Simulation summary

PET-OMAD-S (machine-learned potential) predicts that Ag2 Au1 Lu4 Ru1 (R-3m) has a bulk modulus K of 96 GPa.
Measurements on Ni (fcc, Fm-3m) find a saturation moment per atom of 0.61 μB (0 K). GGA-PBEsol gives face-centered cubic nickel (ferromagnetic) a magnetization M of 0.63 μ_B/atom.
GGA-PBEsol predicts that ordered InSb0.25As0.75 (P-43m) has a HV (empirical estimate) of 3.658 GPa, a longitudinal sound velocity vl (polycrystalline) of 3.885 km s⁻¹, a polycrystalline shear wave velocity of 2.070 km s⁻¹ and a Debye temperature from elastic constants of 222.6 K.
GGA-PBEsol gives K2TaCl6 (Fm-3m) an electronic DOS in a window of about ±0.2 eV centered on the Fermi energy of 0.783 states/eV per atom.
GGA-PBEsol predicts that monoclinic hafnia (P2_1/c) has an effective mass of electrons of 1.26 mₑ.
LDA gives HfNbC2 (P4/mmm) an electronic DOS in a window of about ±0.2 eV centered on the Fermi energy of 0.300 states/eV per atom and a mean magnitude of the group velocity on the Fermi surface of 7.017 10⁵ m/s.
GGA-PBEsol predicts that sphalerite (zinc sulphide) ((001)-plane biaxial strain: +2%) has a strain energy of 4.061 meV per atom and a ⟨σ∥⟩ (tension positive) of 1.753 GPa.
Experiment gives Hf1 S1 Si1 (P4/nmm) at ambient pressure a volume of 16.52 Å³/atom (diffraction). LDA gives Hf1 S1 Si1 (P4/nmm) (pressurized to 6 GPa) a mean atomic volume of 15.2 Å3/atom.
r2SCAN0 gives Ba4 Ca1 O15 Zr5 (Cmmm) a calculated minimum vertical band gap of 5.970 eV.
GGA-PBE predicts that Co2 Fe2 Mn1 (Fmmm) ((001)-plane biaxial strain: -2%) has an a-axis lattice constant of 2.736 Å, a lattice constant b of 3.922 Å, a unit cell dimension c of 20.35 Å, a ρ of 8.653 g/cm3, a mean nearest-neighbour distance of 2.391 Å and a shortest Mn nearest-neighbour distance of 2.391 Å.
rigid-ion Morse (force field) predicts that Mg4SnSiO8 (F-43m) (-0.8% biaxial strain in the (001) plane) has a mean atomic volume of 10.7 Å3/atom.
GGA-PBEsol gives FePtNi (P3m1) (+3% biaxial strain in the (0001) plane, other dimensions held) an electronic DOS in a window of about ±0.2 eV centered on the Fermi energy of 0.943 states/eV per atom, a mean magnitude of the group velocity on the Fermi surface of 3.697 10⁵ m/s, a spin polarization around the Fermi energy of -60.34 %, a maximum spin magnetic moment on a single atom of 2.897 μB, a strain energy of 34.21 meV per atom and a ⟨σ∥⟩ (tension positive) of 14.06 GPa.
GGA-PBE gives an isolated sheet of Hf1 Se2 Sn1 Te2 (ε_biax = +2.4% in plane) a work function φ of 5.68 eV.
LAK predicts that Al2 Ni1 Ru1 (P4/mmm) (remark: doubtful: it includes the strain energy of another functional's geometry) has a formation energy from the elements of -0.71 eV/atom.
r²SCAN predicts that Ti1 Y1 Zr2 (P3m1) ((0001)-plane biaxial strain: -1.5%) has an electronic DOS in a window of about ±0.4 eV centered on the Fermi energy of 1.136 states/eV per atom.
optB88-vdW predicts that Cd1 O6 Si2 Sn1 (C2/c) has an effective mass of electrons of 1.72 mₑ.